Calculated properties

Compound	Symmetry	System	Method	Remark	Result	measured
Sc6Pd3Li2Ag	Immm	-	DFT (r2SCAN)	-	average distance d_avg from Li to the 8 nearest atoms 2.892 Å	-
ZnPb2HgS4	P-42m	-	WC	-	computed electronic band gap 0.5 eV	-
Sc6PtAl2	P-62m	-	DFT (r2SCAN)	-	mean density of states in a window of roughly ±0.2 eV centred on EF 1.266 states/eV per atom	-
silver diphosphide (AgP2)	P2_1/c	(100) plane strained biaxially by +2%	DFT (PBEsol)	-	V/N 19 A^3/atom	unstrained AgP2 (P21/c): volume = 18.76 Å³/atom (diffraction)
LuInO3	P2_1/m	in the LuYO3 lattice	DD-RSH-CAM+SOC	-	computed electronic band gap 4.2 eV	-
MgTi4SnC2	P-6m2	-	DFT (PBEsol)	without LO-TO splitting	highest-frequency Γ mode without LO–TO splitting 640 cm-1	-
Be2Si2P3Sb	C2	-	N12	doubtful	total (electronic + ionic) dielectric constant 11	-
CaNi3Al2	P6/mmm	8 GPa	DFT (r2SCAN)	doubtful	mean density of states in a window of roughly ±0.2 eV centred on EF 0.366 states/eV per atom	-
ZrAuCl6	P-1	-	rVV10	-	V/N 25 A^3/atom	-
Ge3Si2C	P3m1	(10-10) plane strained biaxially by +0.5%	SevenNet-0 (machine-learned potential)	-	V/N 18 A^3/atom	-
In2GeS	R-3m	-	hybrid DFT (HSE06)	-	lowest zone-center optical phonon frequency (negative if imaginary) 76.26 cm-1	-
Gd2AsO2	I4/mmm	-	DFT (r2SCAN)	-	mean density of states in a window of roughly ±0.2 eV centred on EF 0.165 states/eV per atom; DOS spin polarization near EF -2.01 %; G_Hill 30.89 GPa; Hill-averaged Young's modulus 81.94 GPa; single-crystal elastic constant C11 150.4 GPa; single-crystal elastic constant C12 67.56 GPa	-
WTaCu2	P-6m2	-	DFT (r2SCAN)	-	V/N 15 A^3/atom	-
CdHgZnTe3	P3m1	-	M08-HX	doubtful: differences from other cells or methods may come from unequal k-meshes, smearings or other settings	computed electronic band gap 3.3 eV	-
palladium dioxide (PdO2)	R-3m	-	LDA+U	doubtful: it relaxed to a cell whose proportions differ from the given one's by over 8%	G_Hill 49.31 GPa; Hill-averaged Young's modulus 128.2 GPa; single-crystal elastic constant C11 325.7 GPa; single-crystal elastic constant C12 108.1 GPa; single-crystal elastic constant C13 53.30 GPa; single-crystal elastic constant C33 89.35 GPa	-
Pd3Si	Pm-3m	in the Ni3Si lattice	DFT (PBEsol)	-	lowest zone-center optical phonon frequency (negative if imaginary) 236.7 cm-1	-